First-principles data

r²SCAN+rVV10 run on monoclinic Tl2Ce2US6 in #12 finished: maximum sphere-projected spin moment = 1.91 μ_B
r²SCAN+U run on orthorhombic Na2UO2(BO3) in #63 finished: maximum sphere-projected spin moment = 0.78 μ_B
r2SCAN run on tetragonal Y6ZnIn in #139 finished: maximum sphere-projected spin moment = 0.39 μ_B
r2SCAN run on La3SnSi in Cmmm finished: maximum sphere-projected spin moment = 0.12 μ_B
r2SCAN run on orthorhombic LiMnPaS4 in #74 finished: maximum sphere-projected spin moment = 4.30 μ_B, min E(other magnetic orders) − min E(altermagnetic orders) = -9.0 meV per magnetic atom
r2SCAN run on MnPt3Zn in C2/c finished: maximum sphere-projected spin moment = 3.96 μ_B
r2SCAN run on Y4FeAu in C2/c finished: maximum sphere-projected spin moment = 2.38 μ_B
r²SCAN+rVV10 run on TcI3Cl in C2/m finished: maximum sphere-projected spin moment = 1.89 μ_B
r²SCAN+U run on Sr3YCrO6 in R-3c finished: maximum sphere-projected spin moment = 2.42 μ_B, avg. spin splitting (VBM − 1 eV to VBM) = 0.003 eV, splitting between spin-up and spin-down bands averaged over the bottom 1 eV of empty states = 0.011 eV, min E(other magnetic orders) − min E(altermagnetic orders) = 0.4 meV per magnetic atom
r²SCAN+U run on BiMn(BO3)2 in P-1 finished: maximum sphere-projected spin moment = 3.41 μ_B
r2SCAN run on orthorhombic V12Pt3As in #47 finished: maximum sphere-projected spin moment = 0.45 μ_B
r2SCAN run on orthorhombic V2CrRh5 in #55 finished: maximum sphere-projected spin moment = 2.75 μ_B, min E(other magnetic orders) − min E(altermagnetic orders) = -54 meV per magnetic atom
r2SCAN run on monoclinic Bi3OsO7 in #4 finished: maximum sphere-projected spin moment = 1.15 μ_B, min E(other magnetic orders) − min E(altermagnetic orders) = -15 meV per magnetic atom
r2SCAN run on orthorhombic La2CuTiS5 in #36 finished: maximum sphere-projected spin moment = 0.67 μ_B, min E(other magnetic orders) − min E(altermagnetic orders) = -31 meV per magnetic atom
r²SCAN+U run on triclinic Mo5O12F3 in #1 finished: maximum sphere-projected spin moment = 0.63 μ_B
r²SCAN+U run on orthorhombic BaNi(SeO3)2 in #62 finished: maximum sphere-projected spin moment = 1.72 μ_B, min E(other magnetic orders) − min E(altermagnetic orders) = -3.6 meV per magnetic atom
r²SCAN+U run on triclinic BaTaV2O8 in #1 finished: maximum sphere-projected spin moment = 0.62 μ_B, min E(other magnetic orders) − min E(altermagnetic orders) = -64 meV per magnetic atom
r²SCAN+U run on cubic TlMnF3 in #221 finished: maximum sphere-projected spin moment = 4.26 μ_B; vs measured: ordered moment = 4.9 μB (for Mn, neutron powder diffraction)
r2SCAN run on tetragonal Cu3NiSe4 in #121 finished: maximum sphere-projected spin moment = 0.91 μ_B
r2SCAN run on Cr3Ir in Pm-3n finished: maximum sphere-projected spin moment = 2.04 μ_B
r²SCAN+rVV10 run on monoclinic Tl3USb2Se6 in #12 finished: maximum sphere-projected spin moment = 2.60 μ_B
r²SCAN+rVV10 run on C12H10CoN4O6V2 in P-1 finished: maximum sphere-projected spin moment = 2.46 μ_B
r2SCAN run on Fr2AmTe3O12 in R-3m finished: maximum sphere-projected spin moment = 4.57 μ_B
r2SCAN run on Sr2TiPt4Sn3 in P-4m2 finished: maximum sphere-projected spin moment = 0.85 μ_B